Simulation summary

| compound | space group | case | functional | remark | result | observed |
|---|---|---|---|---|---|---|
| rhombohedral MgMo$_3$Te$_4$I$_4$ | R3m, rhombohedral | - | r²SCAN+rVV10 | - | rigidity modulus 21 GPa; modulus of elasticity 52 GPa | - |
| monoclinic Ca$_5$Sm$_2$Rh | C2/m, monoclinic | - | PBEsol | - | volume 36 A^3/atom | - |
| orthorhombic trifluorosulfonium tetrafluoroborate(001) slab | Cmc2$_1$, orthorhombic | - | r²SCAN+rVV10 | - | surface formation energy 0.1 J/m^2 | - |
| monoclinic Sr$_2$CeHfO$_6$ | P2$_1$/c, monoclinic | - | r2SCAN | - | heat of formation -3.5 eV atom⁻¹ | - |
| monoclinic Cu$_2$MgGeO$_4$ | C2/m, monoclinic | - | r2SCAN | - | heat of formation -1.6 eV atom⁻¹ | - |
| filled skutterudite LaFe$_4$P$_{12}$ | - | - | r2SCAN | - | bulk modulus B 164 GPa | bulk modulus 150 GPa (powder, high-pressure synchrotron XRD) |
| triclinic SmHgW$_2$O$_8$ | P$\bar{1}$, triclinic | - | HSE06 | 4f levels left out | calculated E$_g$ (direct) 4.16 eV; calculated fundamental gap including spin–orbit effects 4.02 eV | - |
| cubic W$_4$Re$_3$Ir | Im$\bar{3}$m, cubic | - | r²SCANh | - | maximum on-site magnetic moment 0.81 μB; saturation magnetisation μ_0M_s 0.21 T | - |
| tetragonal Y$_3$Ni$_2$B$_2$N$_3$ | I4/mmm, tetragonal | - | r2SCAN | - | rigidity modulus 117 GPa; modulus of elasticity 291 GPa | - |
| orthorhombic stannous selenide(100) slab | Pnma, orthorhombic | - | r2SCAN | - | ionization potential (IP) 4.9 eV | ionisation energy 4.92 eV (orthorhombic (GeS-type, Pnma), (100) face, XPS secondary cut-off) |
| tetragonal Sc$_4$AsS$_3$ | I4/mmm, tetragonal | - | r²SCAN, from the optical spectrum | - | ħω_p (Drude) 5.44 eV | - |
| monoclinic SrC$_3$Br | P2$_1$/m, monoclinic | spin-orbit: if heavy | r2SCAN | - | electrical resistivity of a square nanowire 8 nm wide at 300 K (r2SCAN, with any SOC correction) 21.9 micro-ohm cm | - |
| orthorhombic TlBaNbO$_4$ | P2$_1$2$_1$2$_1$, orthorhombic | temperature: 300 | Boltzmann equation in r²SCAN | - | mode-averaged phonon linewidth normalized by frequency at 300 K with the r2SCAN meta-GGA 10.2 % | - |
| Cs6TlMnO6 | P21/m | - | r2SCAN | the magnetic order is undecided | magnetic moment per atom 0.0 μ_B/atom | - |
| monoclinic InSn$_2$SbO$_8$ | C2/c, monoclinic | - | r2SCAN | - | volume 12 A^3/atom | - |
| tetragonal tantalum(IV) oxide | I4$_1$/amd, tetragonal | - | r2SCAN | - | current spin polarization P (majority minus minority) 0.00 %; lowest intraband plasma frequency over all polarization directions 2.31 eV; maximum plasma frequency over all directions 6.30 eV; bulk resistivity times mean free path, ρ$_{0λ}$ 13.6 10⁻¹⁶ Ω m²; best-axis ρλ product 9.7 10⁻¹⁶ Ω m²; product of bulk resistivity and mean free path along the least favourable axis 65.4 10⁻¹⁶ Ω m² | - |